We ran DFT-r2SCAN on SnO2 (space group C2221) and found that its calculated direct band gap is 2.595 eV. When SnO2 (P42/mnm) is measured, the band gap is 3.6 eV (n-type).
We ran CHGNet 0.3.0 (machine-learned potential) on strontium hafnium zirconium oxide (Sr2HfZrO6) (space group I4/m, #87) (-0.5% biaxial strain parallel to (001)) and found that its total energy per atom referenced to zero strain is 0.505 meV atom⁻¹ and its average of the two in-plane principal stresses (tension taken as positive) is -1.163 GPa.
When GeSi9 (space group I-4m2, #119) (+1.6% strain applied along the [100] axis) is calculated with DFT-PBEsol, the total energy per atom referenced to zero strain is 2.447 meV atom⁻¹ and the uniaxial stress (+ tensile, − compressive) is 2.419 GPa.
We ran DFT-r2SCAN on Pb2CGe (space group P-4m2) and found that its DOS within ~0.2 eV of EF is 0.274 states/eV per atom.
We ran rigid-ion Morse (force field) on magnesium zinc oxide (Mg5ZnO6) (space group P31m, #157) and found that its cell volume per atom is 12.0 Å^3/atom.
We ran SevenNet-l3i5 (machine-learned potential) on cesium lithium gallium chloride (Cs2LiGaCl6) (space group P4/mmm, #123) and found that its Voigt–Reuss–Hill shear modulus is 10.33 GPa, its Hill-averaged Young's modulus is 25.17 GPa, its C11 is 37.06 GPa, its C12 is 14.38 GPa, its C13 is 8.92 GPa and its C33 is 13.95 GPa.
We ran DFT-PBE on lithium zinc indium selenide (LiZn2InSe4) (space group I-42m, #121) (at 0.5 gigapascals) and found that its cell parameter a is 5.816 Å, its c is 11.73 Å, its volumetric mass density is 4.759 g/cm3 and its nearest-neighbor distance averaged over all atoms is 2.507 Å.
We ran DFT-PBEsol on a sheet of Ta2PdSe6 (+0.8% uniaxial strain in its plane, at right angles to a shortest lattice vector) and found that its DOS within ~0.2 eV of EF is 0.165 states/eV per atom, its total energy per atom referenced to zero strain is 0.508 meV atom⁻¹ and its uniaxial stress (tension positive) is 0.606 N/m.
When matlockite-type SrFBr (space group P4/nmm) (-1% uniaxial strain along [110]) is calculated with PBE+D3(BJ), the calculated direct band gap is 5.007 eV.
We ran DFT-PBE on ZrSe2 (space group Fm-3m) and found that its cell volume per atom is 23.9 Å^3/atom.
When In2SiGeO7 (space group Cm, #8) (fixed Y2SiGeO7 cell) is calculated with DFT-PBEsol, the conduction-band effective mass is 0.26 mₑ.
We ran CHGNet 0.3.0 (machine-learned potential) on manganese nickel oxide (MnNi2O3) (space group P-3m1, #164) and found that its softest optical mode frequency at q = 0 (negative if unstable) is 99.90 cm^-1.
We ran DFT-PBEsol on magnesium cadmium zinc oxide (MgCdZnO3) (space group Cm, #8) (+1.5% biaxial strain parallel to (001)) and found that its total energy per atom referenced to zero strain is 2.358 meV atom⁻¹ and its average of the two in-plane principal stresses (tension taken as positive) is 2.000 GPa.
We ran DFT-PBE on the Ti-Ta-Mn compound TiTaMn4 (space group C2/m, #12) and found that its cell volume per atom is 12.9 Å^3/atom.
We ran DFT-r2SCAN on rock-salt SnAs and found that its DOS within ~0.2 eV of EF is 0.321 states/eV per atom and its average electron speed at the Fermi level is 14.62 10⁵ m/s.
We ran rev-vdW-DF2 on rock-salt SnS and found that its bulk modulus B is 57 GPa. Measurements on SnS (Pnma) find a bulk modulus of 38.68 GPa (polycrystal, 97% dense, ultrasonic speeds).
When scandium cobalt germanide (Sc3Co2Ge3) (space group Cmcm, #63) (-1% biaxial strain parallel to (001)) is calculated with DFT-r2SCAN, the cell volume per atom is 16.1 Å^3/atom. Measurements on unstrained Sc3Co2Ge3 (Cmcm) find a volume of 16.76 Å³/atom (diffraction).
When ScInN2 (space group R-3m) (-2% biaxial strain in the (0001) plane) is calculated with DFT-PBE, the total energy per atom referenced to zero strain is 13.34 meV atom⁻¹ and the average of the two in-plane principal stresses (tension taken as positive) is -8.957 GPa.
We ran DFT-PBE on GaAlBAs3 (space group P3m1) (+1.6% biaxial strain in the (0001) plane, other dimensions held) and found that its total energy per atom referenced to zero strain is 5.497 meV atom⁻¹ and its average of the two in-plane principal stresses (tension taken as positive) is 2.610 GPa.
When lithium zinc carbide (LiZnC12) (space group P6/mmm, #191) is calculated with DFT-PBEsol, the E_f is 0.06 eV atom⁻¹.
We ran DFT-PBEsol on tetragonal ZrOS (+3% strain applied along the [110] axis) (remark: without LO-TO splitting) and found that its highest phonon wavenumber at q = 0 (without LO–TO splitting) is 577 cm^-1.
We ran DFT-PBE on magnesium zinc selenide (MgZn3Se4) (space group R-3m, #166) and found that its softest optical mode frequency at q = 0 (negative if unstable) is -82.18 cm^-1.
We ran PET-OMat-S (machine-learned potential) on the V-Re-Ir compound VReIr6 (space group P-6m2, #187) and found that its softest optical mode frequency at q = 0 (negative if unstable) is 86.07 cm^-1.
When FeSb3 (space group Im-3) (+4.5% shear strain between [110] and [001]) is calculated with DFT-PBEsol (remark: doubtful), the DOS within ~0.4 eV of EF is 0.743 states/eV per atom and the spin polarization P close to the Fermi level is -58.00 %.